Computed values

SnCdSSe, nanosheet
functional: HSE06
calculated minimum direct band gap: 1.126 eV

orthorhombic Ni2OSBr2 (Pmm2), at 4.5 GPa
functional: rev-vdW-DF2
cell length a: 3.276 Å
lattice parameter b: 4.221 Å
c lattice constant: 7.273 Å
ρ_calc: 5.371 g/cc
average nearest-neighbor distance: 2.193 Å
shortest bond length from Br to its first coordination sphere: 2.346 Å

α-copper indium diselenide
functional: PBEsol
average volume per atom: 24 A^3/atom
lab value: volume 24.29 Å³/atom (diffraction)

rhombohedral AlBP2 (R3m)
functional: PBE
ρ_calc: 2.560 g/cc
average nearest-neighbor distance: 2.089 Å
cell length a: 3.536 Å
c lattice constant: 17.92 Å
mean bond length between the Al site and its 4 nearest neighbours: 2.301 Å

monoclinic ordered Zr0.5Ti0.5O2 (Pc)
functional: PBEsol
calculated energy gap: 2.9 eV
lab value: Zr0.5Ti0.5O2 (alloy, Pbcn): band gap 3.65 eV (diffuse reflectance at room temperature)

orthorhombic ordered InTe0.5S0.5 (Ima2), at 4 GPa
functional: PBEsol
average volume per atom: 25 A^3/atom

monoclinic H2CdO2, ε_[100] = +1%, uniaxial
functional: LDA
energy difference ΔE with respect to the unstrained lattice: 0.073 meV/atom
longitudinal stress in uniaxial tension (+) or compression (−): 0.378 GPa

arsenic trisulfide (As2S3), nanosheet
functional: PBE
ionization potential: 5.6 eV

trigonal Na2CoNiO4 (P-3m1), -0.8% (0001) biaxial strain
functional: PBEsol
cell length a: 2.891 Å
c lattice constant: 10.44 Å
ρ_calc: 5.001 g/cc
average nearest-neighbor distance: 2.035 Å
shortest bond length from O to its first coordination sphere: 1.925 Å
maximum distance from O to its first-shell neighbors: 1.949 Å

half-Heusler ThPtSn
functional: SCAN
average electron effective mass: 0.08 mₑ

BiTe (P-3m1), -0.8% biaxial strain in the (0001) plane
functional: GFN1-xTB (tight binding)
average volume per atom: 31 A^3/atom
lab value: unstrained BiTe (P-3m1): volume 33.94 Å³/atom (diffraction)

orthorhombic PtCo3Si4 (Amm2)
functional: PBEsol
net spin moment: 0.2 Bohr magnetons per atom

hexagonal ScCd2 (P6/mmm), at 3 GPa
functional: r2SCAN
remark: doubtful
c lattice constant: 3.159 Å

tetragonal Al5InN6 (P4/mmm)
functional: LDA
average electron effective mass: 0.41 mₑ

Ge5STe4 (Cm), -1.2% biaxial strain in the (001) plane
functional: PBEsol
average volume per atom: 24 A^3/atom

orthorhombic Si3GeSn2 (Imm2)
functional: RPBE
remark: doubtful
average DOS within approximately ±0.2 eV of the Fermi level: 0.056 states/eV per atom

In4TeSe2S (Fmm2), -4.5% biaxial strain in the (001) plane, other dimensions held
functional: PET-OMat-S (machine-learned potential)
energy difference ΔE with respect to the unstrained lattice: 25.39 meV/atom
average in-plane stress (tensile positive): -3.430 GPa

In3GaSe2S2 (P3m1), at 1.5 GPa
functional: PBE+D3(BJ)
remark: without LO-TO splitting
maximum zone-center phonon frequency (no LO-TO splitting): 291 cm⁻¹

rhombohedral silver aluminate (AgAlO2) (R-3m)
functional: optB88-vdW
remark: doubtful: it includes the strain energy of another functional's geometry
heat of formation: -2.1 eV/atom

α-titanium (P63/mmc)
functional: MACE-MPA-0 (machine-learned potential)
remark: without LO-TO splitting
maximum zone-center phonon frequency (no LO-TO splitting): 115 cm⁻¹

hexagonal tin carbide (SnC) (P63mc), uniaxial strain ∥ [1-100]: -2.4%, transverse dimensions constant
functional: PET-MAD-S 1.6 (machine-learned potential)
energy difference ΔE with respect to the unstrained lattice: 7.751 meV/atom
longitudinal stress in uniaxial tension (+) or compression (−): -6.546 GPa

hexagonal LuLaRu6Si4 (P6/mmm)
functional: revTPSS
remark: doubtful
average DOS within approximately ±0.4 eV of the Fermi level: 0.808 states/eV per atom

tetragonal LiAu2Sb2 (I4/mmm), at 1.5 GPa
functional: PET-OMat-S (machine-learned potential)
average volume per atom: 24 A^3/atom

tetragonal Pb2HfTiO6 (I4/m)
functional: MACE-MPA-0 (machine-learned potential)
lowest optical phonon frequency at Γ (imaginary shown as negative): -74.69 cm⁻¹

Cu (Fm-3m)
functional: LDA
average volume per atom: 11 A^3/atom
lab value: volume 11.81 Å³/atom (diffraction)

Sc3TiN4 (Pm-3m)
functional: r2SCAN
heat of formation: -2.1 eV/atom

SnMoO4F2 (Pmmm)
functional: PET-OMAD-S (machine-learned potential)
bulk modulus: 144 GPa

hexagonal ordered FeS0.5Te0.5 (P-6m2)
functional: PBE
cell length a: 3.788 Å
ρ_calc: 6.745 g/cc
average nearest-neighbor distance: 2.427 Å

La2PdZn (P4/mmm)
functional: PBEsol
average volume per atom: 24 A^3/atom

hexagonal ReWS2Se2 (P-6m2), uniaxial strain ∥ [1-100]: +2%, transverse dimensions constant
functional: PBE+D3(BJ)
calculated energy gap: 0.0 eV

rhombohedral chromium germanium telluride (CrGeTe3) (R-3), fixed CrSiTe3 cell
functional: LDA
largest local magnetic moment (spin contribution): 2.796 Bohr magnetons
lab value: unstrained CrGeTe3 (layered van der Waals crystal, ferromagnetic, R-3): ordered moment 3 μB (single crystal, for Cr, 10 K, magnetization)

hexagonal Ru2SiO (P-6m2)
functional: LDA
remark: doubtful: it includes the strain energy of another functional's geometry
heat of formation: -0.4 eV/atom